DFT results

We ran DFT-PBEsol on RuMoTi2N2 (space group Imm2) (remark: doubtful: it relaxed to a cell whose proportions differ from the given one's by over 8%) and found that its calculated E_g is 0.00 eV.
When Sn2PtS4Se2 (space group C2/m) (+0.5% biaxial strain in the (100) plane) is calculated with PET-OMat-S+D3(BJ) (machine-learned potential), the cell volume per atom is 22.0 A^3/atom.
When HfMnBr6 (space group R-3) is calculated with hybrid DFT (HSE06), the cell volume per atom is 29.7 A^3/atom.
When TaAg3SSe3 (space group R3m) is calculated with DFT-PBEsol, the single-crystal elastic constant C13 is 21.28 GPa, the single-crystal elastic constant C33 is 40.66 GPa, the single-crystal elastic constant C44 is 17.68 GPa, the VRH Poisson's ratio is 0.295, the isotropic aggregate V_P is 2.740 km/s and the aggregate shear-wave velocity V_S is 1.477 km/s.
When Ca2MgCo2 (space group Immm) is calculated with hybrid DFT (HSE06) (remark: doubtful: the run may have ended in a false, metastable or unconverged electronic or spin state), the softest optical mode frequency at q = 0 (negative if unstable) is -356.8 cm^-1.
We ran SevenNet-l3i5 (machine-learned potential) on half-Heusler PdYSb (space group F-43m) (under biaxial strain of -3.6% in the (001) plane, other dimensions fixed) and found that its ΔE vs. the undeformed cell is 41.02 meV per atom and its mean biaxial stress (tension positive) is -8.249 GPa.
When RhIr (space group P4/mmm) is calculated with N12, the N(E) within ~0.2 eV of E_F is 1.167 states/eV per atom, the mean magnitude of the group velocity on the Fermi surface is 5.695 10⁵ m/s, the intraband plasma frequency ω_p (isotropic average) is 9.665 eV, the ω_p (basal plane) is 9.737 eV, the c-axis Drude plasma frequency is 9.519 eV and the mean ρ_0 × λ over crystal directions is 3.649 10⁻¹⁶ Ω m².
We ran HSE12s on Al2Cu2Pd2ZrHf (space group P-4m2) and found that its N(E) within ~0.2 eV of E_F is 0.283 states/eV per atom.
We ran PET-OMat-S (machine-learned potential) on stannite ZnCu2SiTe4 (space group I-42m) (under 3 GPa pressure) and found that its softest optical mode frequency at q = 0 (negative if unstable) is 47.35 cm^-1.
We ran hybrid DFT (HSE06) on WMo2Re (space group P4/mmm) and found that its calculated E_g is 0.00 eV.
When MgHfF6 (space group Fm-3m) is calculated with DFT-PBEsol, the electron band mass is 0.61 m₀.
We ran LAK on AlY3Sb4 (space group R3m) (remark: doubtful: it includes the strain energy of another functional's geometry) and found that its ΔH_f is -0.55 eV per atom.
When TiLiNaF6 (space group P312) is calculated with DFT (r2SCAN), the mass density is 3.110 g cm⁻³, the nearest-neighbor distance averaged over all atoms is 1.939 Å, the cell length a is 5.098 Å, the unit-cell parameter c is 4.549 Å, the avg. distance from Li to its 6 NNs is 2.077 Å and the avg. distance from Na to its 6 NNs is 2.223 Å.
When NiIrW2 (space group Pmm2) (under uniaxial strain of +3% in the [100] direction) is calculated with DFT (r2SCAN), the calculated E_g is 0.00 eV.
When double perovskite WMgBa2O6 (space group Fm-3m) is calculated with DFT (r2SCAN), the cell volume per atom is 13.3 A^3/atom. As measured, it has a volume of 13.32 Å³/atom (diffraction).
When CoMoNbTi (space group F-43m) is calculated with DFT (r2SCAN), the N(E) within ~0.2 eV of E_F is 0.500 states/eV per atom, the spin polarisation of the electronic states near the Fermi level is 18.66 % and the largest local spin magnetic moment μ_spin is 1.113 Bohr magnetons.
When AlIn2Hf (space group I-4m2) is calculated with HISS, the N(E) within ~0.2 eV of E_F is 0.254 states/eV per atom and the mean magnitude of the group velocity on the Fermi surface is 8.837 10⁵ m/s.
We ran GFN1-xTB (tight binding) on PtS (space group P42/mmc) (-0.8% biaxial strain in the (110) plane) (remark: doubtful: it relaxed to a cell whose proportions differ from the given one's by over 8%) and found that its softest optical mode frequency at q = 0 (negative if unstable) is 76.09 cm^-1.
When ZnPd2Cu (space group Fm-3m) is calculated with DFT-PBEsol (remark: without LO-TO splitting), the top zone-centre optical mode is 219 cm^-1.
When Ti3AlC (space group Pm-3m) (+1.5% uniaxial strain along [110]) is calculated with WC, the N(E) within ~0.2 eV of E_F is 0.616 states/eV per atom.
We ran PET-OMAD-S (machine-learned potential) on CsCl-type BaTe ((001) in-plane biaxial strain of -1%) and found that its ΔE vs. the undeformed cell is 2.010 meV per atom and its mean biaxial stress (tension positive) is -0.889 GPa.
We ran LAK on PdLuSi (space group P63/mmc) (remark: doubtful) and found that its N(E) within ~0.2 eV of E_F is 0.578 states/eV per atom.
We ran hybrid DFT (HSE06) on Rb6Te2SeS (space group P3) (remark: doubtful: it includes the strain energy of another functional's geometry) and found that its ΔH_f is -1.08 eV per atom.
We ran DFT-PBEsol on Pd2Ta (space group Cmcm) and found that its bulk elastic modulus is 225 GPa.